{"compound": "Rb₂LiBi", "space_group": "Cmcm", "system": "+1% isotropic strain within the (001) plane", "method": "DFT (LDA)", "energy relative to the unstrained cell [meV/atom]": 0.570, "mean in-plane stress, positive in tension [GPa]": 0.272}
{"compound": "Pb₃GeO₄", "space_group": "I4mm", "method": "DD-RSH-CAM", "calculated band gap [eV]": 2.4}
{"compound": "YNiB₂", "space_group": "Amm2", "method": "DFT (LDA)", "remark": "without LO-TO splitting", "highest zone-center phonon [cm-1]": 1035}
{"compound": "GaPS2TeSe", "space_group": "P1", "method": "DFT-PBEsol", "calculated smallest direct gap [eV]": 1.550}
{"compound": "CaAuZn₃", "space_group": "I4mm", "method": "DFT-PBEsol", "volume [Å³/atom]": 19}
{"compound": "MgZn3O4", "space_group": "I4/mmm", "method": "DFT-r2SCAN", "lattice constant a [Å]": 4.254, "lattice constant c [Å]": 8.537, "density [g/cm³]": 6.113, "mean distance to the nearest neighbour [Å]": 2.117}
{"compound": "La2AgCd3", "space_group": "P-6m2", "system": "on the lattice of La2AgIn3", "method": "DFT-r2SCAN", "remark": "doubtful", "Drude plasma energy (along c) [eV]": 3.670, "resistivity times mean free path, ρλ (along c) [10⁻¹⁶ Ω m²]": 13.15}
{"compound": "calcium wolframate (CaWO₄)", "space_group": "P2/c", "system": "+1.6% isotropic strain within the (100) plane", "method": "DFT-r2SCAN", "static dielectric constant": 14, "measured": "unstrained CaWO4 (I41/a): static permittivity 10 (ceramic, microwave frequency)"}
{"compound": "ScZrSnC", "space_group": "P3̄m1", "method": "PET-OMat-S (machine-learned potential)", "remark": "without LO-TO splitting", "highest zone-center phonon [cm-1]": 549}
{"compound": "RuPdP", "space_group": "F4̄3m", "method": "SevenNet-0 (machine-learned potential)", "volume [Å³/atom]": 15}
{"compound": "Ti3ZnAl2", "space_group": "Cmmm", "method": "DFT-HSE06", "density of states within about 0.2 eV of the Fermi level [states/eV per atom]": 0.624, "shear modulus (Hill average) [GPa]": 60.07, "Young's modulus (Hill average) [GPa]": 154.1, "Poisson's ratio (Hill average)": 0.283, "longitudinal speed of sound in a polycrystal [km/s]": 6.569, "transverse speed of sound in a polycrystal [km/s]": 3.614}
{"compound": "Ca₄PbTe₅", "space_group": "I4/mmm", "method": "DFT-PBEsol", "remark": "without LO-TO splitting", "highest zone-center phonon [cm-1]": 186}
{"compound": "BiGaF₆", "space_group": "R3̄", "system": "ε_biax = +1% in the (112̄0) plane, all other strains zero", "method": "DFT-PBEsol", "remark": "without LO-TO splitting", "highest zone-center phonon [cm-1]": 573}
{"compound": "baddeleyite-type titanium(IV) oxide", "system": "+1.5% isotropic strain within the (001) plane", "method": "DFT-HSE06", "volume [Å³/atom]": 10, "measured": "unstrained TiO2 (P21/c): volume 8.68 Å³/atom (diffraction)"}
{"compound": "orthorhombic tridymite (silicon(IV) oxide)", "space_group": "C222₁", "system": "uniaxial strain ∥ [100]: +1.6%, transverse dimensions constant", "method": "DFT-HSE06", "calculated band gap [eV]": 7.3, "measured": "unstrained SiO2 (phase not stated): band gap 9.0 eV (300 K)"}
{"compound": "HfTa₃Si₂", "space_group": "Fmm2", "method": "DFT-HSE06", "calculated band gap [eV]": 0.0}
{"compound": "AlB2-type YB2", "space_group": "P6/mmm", "method": "r²SCAN+SOC", "density of states within about 0.4 eV of the Fermi level [states/eV per atom]": 0.296, "Drude plasma energy (mean over directions) [eV]": 5.218, "Drude plasma energy (in the basal plane) [eV]": 5.406, "Drude plasma energy (along c) [eV]": 4.819, "resistivity times mean free path, ρλ (mean over directions) [10⁻¹⁶ Ω m²]": 12.19, "resistivity times mean free path, ρλ (in the basal plane) [10⁻¹⁶ Ω m²]": 11.16}
{"compound": "V₃Pd₂", "space_group": "I4/mmm", "method": "DFT (LDA)", "formation energy [eV/atom]": -0.2}
{"compound": "ordered Mg₀.₂Cd₀.₄Zn₀.₄Se", "space_group": "I4̄m2", "method": "DFT-PBEsol", "bulk modulus [GPa]": 56}
{"compound": "nickel monoboride (NiB)", "space_group": "I4₁/amd", "method": "DFT-r2SCAN", "resistivity from phonons at 300 K (in the basal plane) [μΩ cm]": 28.76, "resistivity from phonons at 300 K (along c) [μΩ cm]": 44.00, "electron-phonon coupling constant λ": 0.645, "electrons' mean free path at 300 K [nm]": 3.664, "measured": "NiB (Cmcm): resistivity 50 μΩ cm (298 K)"}
{"compound": "Mo2Rh3Ni", "space_group": "P-6m2", "method": "DFT-r2SCAN", "remark": "doubtful", "volume [Å³/atom]": 14}
{"compound": "BaAu2Sn2", "space_group": "I4/mmm", "system": "+3% shear strain between [110] and [001]", "method": "SCAN", "density of states within about 0.2 eV of the Fermi level [states/eV per atom]": 0.426}
{"compound": "Sn2HfSiO8", "space_group": "Imm2", "method": "mBEEF", "remark": "doubtful: it includes the strain energy of another functional's geometry", "formation energy [eV/atom]": -2.5}
{"compound": "CoCuAl₄", "space_group": "R3̄m", "method": "EAM (force field)", "lowest optical phonon at the zone centre (negative if imaginary) [cm⁻¹]": 51.41}